Simulation summary

According to HSE06, orthorhombic Sc2TeSe2 (Immm, #71) has a calculated direct band gap of 2.09 eV.
According to HSE06, TiGeO4 (P2/c) has a calculated direct band gap of 4.25 eV and a calculated fundamental gap including spin–orbit effects of 3.94 eV.
At the HSE06 level, Ag2MnSiSe4 (Pc) shows a calculated direct band gap of 2.30 eV, a mass density of 5.05 g cm⁻³ and a ΔE vs. competing phases of -9 meV atom⁻¹.
According to HSE06, tetragonal In3AgAs2Se2 (P-4m2, #115) has a calculated direct band gap of 0.49 eV.
At the HSE06 level, chalcopyrite copper gallium telluride (I-42d, #122) shows a calculated direct band gap of 1.39 eV. Measurements on it find a band gap of 1.24 eV (at about 300 K).
At the r2SCAN level, monoclinic Ru2Y5O12 (C2/m, #12) shows a calculated direct band gap of 1.27 eV.
At the HSE06 level, Mg3Al2Se6 (R3) shows a calculated direct band gap of 3.15 eV.
According to HSE06, YAlO3 (Pnma) has a calculated direct band gap of 7.36 eV and a calculated fundamental gap including spin–orbit effects of 7.34 eV.
At the HSE06 level, triclinic Be8Na6O11 (P-1, #2) shows a calculated direct band gap of 5.40 eV.
According to r²SCANh, tetragonal Cu2SrO2 (I41/amd, #141) has a calculated direct band gap of 2.91 eV, a calculated fundamental gap including spin–orbit effects of 2.87 eV, a mass density of 5.63 g cm⁻³ and a ΔE vs. competing phases of 18 meV atom⁻¹. Experiment gives Cu2SrO2 (I41/amd) a band gap of 3.3 eV, a band gap of 3.2 eV (p-type) and a density of 5.54 g/cm³ (single crystal, X-ray density, X-ray diffraction).
At the HSE06 level, orthorhombic GaAsSe3 (Cmc21, #36) shows a calculated direct band gap of 1.70 eV.
According to HSE06, Li2S (P63/mmc) has a calculated direct band gap of 4.67 eV.
According to HSE06, cubic ZnBa2TeO6 (Fm-3m, #225) has a calculated direct band gap of 2.62 eV and a calculated fundamental gap including spin–orbit effects of 2.62 eV. Experiment gives ZnBa2TeO6 (12-layer polytype, R-3m) a band gap of 3.52 eV (powder, UV-visible absorption).
At the r²SCANh level, orthorhombic NbCa2O4 (Pbca, #61) shows a calculated direct band gap of 1.30 eV, a mass density of 4.20 g cm⁻³ and a ΔE vs. competing phases of 91 meV atom⁻¹.
At the HSE06 level, orthorhombic CaBa2O3 (Fddd, #70) shows a calculated direct band gap of 3.51 eV.
At the HSE06 level, hexagonal sodium bromide (P63/mmc, #194) shows a calculated direct band gap of 5.19 eV. Experimentally, NaBr (Fm-3m) has a band gap of 7.7 eV (single crystal).
According to HSE06, Ca2Pb (Pnma) has a calculated direct band gap of 0.37 eV and a calculated fundamental gap including spin–orbit effects of 0.23 eV. When it is measured, the band gap is 0.46 eV (temperature dependence of resistivity) and the band gap is 0.46 eV (PbCl2 type).
According to HSE06, tetragonal Ga2ZnGeN4 (I-42m, #121) has a calculated direct band gap of 3.04 eV. In experiments on Ga2ZnGeN4 (alloy, P63mc), the band gap is 3.02 eV.
According to HSE06, tetragonal Na7O2Cl3 (I4/mmm, #139) has a calculated direct band gap of 3.57 eV.
According to HSE06, rhombohedral calcium nitride bromide (R-3m, #166) has a calculated direct band gap of 3.55 eV.
At the HSE06 level, B20 osmium monosilicide shows a calculated direct band gap of 1.19 eV and a calculated fundamental gap including spin–orbit effects of 0.77 eV. When it is measured, the band gap is 0.34 eV (cubic) and the band gap is 0.34 eV (cubic FeSi type, 300 K).
According to HSEsol, orthorhombic VTi2O4 (Fdd2, #43) has a calculated direct band gap of 1.24 eV, a mass density of 4.93 g cm⁻³ and a ΔE vs. competing phases of 25 meV atom⁻¹.
According to HSE06, tetragonal Be2GeSiP4 (I-4, #82) has a calculated direct band gap of 1.92 eV.
According to HSE06, rhombohedral InCa2SbO6 (R3, #146) has a calculated direct band gap of 4.08 eV and a calculated fundamental gap including spin–orbit effects of 3.95 eV. Experimentally, InCa2SbO6 (P21/c) has a band gap of 4.5 eV (powder, diffuse reflectance).